Calculated properties

formula, space group, case, functional, remark, result, measured
NbWCr2N2, P4/nmm, "(100) surface, 7.5 Å film", PBE, doubtful, specific surface energy 2.95 J m⁻², -
W2Se3S, No. 8, "sheet, 1 monolayer", LDA, -, CBM depth below vacuum 3.91 eV, -
rhombohedral KNbO3, -, "Re_Nb center, 1 of 7 replaced", PBE, -, calculated largest eigenvalue gap in the neighborhood of the Fermi level 1.310 eV; calculated E_LUMO − E_HOMO 0.000 eV, -
AlSb (aluminum antimonide), -, -, PBEsol, doubtful, static dielectric constant ε_0 13.3, static permittivity 11.22 (298 K)
In4Ga4SSe7, No. 6, "Pb_Ga center (site 2 of 4), Pb doping level: 25%", PBE+D3(BJ), -, cell length a 6.894 Å; lattice parameter b 3.937 Å; c-axis lattice parameter 16.44 Å; average distance from the dopant site to its 4 nearest neighbors 2.812 Å; volume change per atom 5.132 %, -
PtPdSi2 (platinum palladium silicide), No. 31, "neutral Si_Pd center, 32 atoms/cell", LDA, -, DOS near E_F (about ±0.4 eV) 0.296 states/eV per atom, -
Ir5CoAl6 intermetallic, No. 65, "(010) slab, t_film = 19.1 Å", LDA, doubtful: it includes the strain energy of another functional's geometry, specific surface energy 2.37 J m⁻², -
B2 RuAl, -, -, PBE, -, cell volume per atom 13.6 Å³/atom, volume 13.39 Å³/atom (diffraction)
GdRu2Si2 (gadolinium ruthenium silicide), No. 139, "Au_Ru center, Au doping level: 25%", PBE, -, cell length a 4.145 Å; c-axis lattice parameter 10.01 Å; average distance from the dopant site to its 4 nearest neighbors 2.524 Å; volume change per atom 1.486 %, -
Ba2MnO3 (barium manganese oxide), No. 15, "(001) slab, t_film = 6.3 Å", PBE, not the ground state, max. atomic spin moment m_s 3.539 μ_B, -
W2GeSiO8, No. 47, "neutral Vac_O center (next to 2 Si), 36 atoms/cell", PBE, -, maximum host-atom displacement 0.782 Å, -
RuCu2Al6 intermetallic, No. 164, "(10-10) slab, t_film = 10.6 Å", PBE, -, DOS near E_F (about ±0.2 eV) 0.480 states/eV per atom, -
wurtzite AlAs(10-10) surface, -, t_film = 17.4 Å, HSE03, -, CBM depth below vacuum 3.64 eV, AlAs (F-43m): electron affinity 3.5 eV (approximate value)
Ge2Sc2Se2Te3, No. 8, -, PBEsol, -, cell volume per atom 25.9 Å³/atom, -
GaAlN2 (gallium aluminum nitride), No. 156, "(11-20) slab, t_film = 7.9 Å", PBE+D3, -, calculated energy gap 2.15 eV, -
RuNiGe2 (ruthenium nickel germanide), No. 4, "(100) slab, t_film = 4.7 Å", PBEsol, -, average nearest-neighbor distance ⟨d_NN⟩ 2.403 Å; z_max − z_min of the slab's atomic positions 3.184 Å; minimum interatomic distance 2.387 Å, -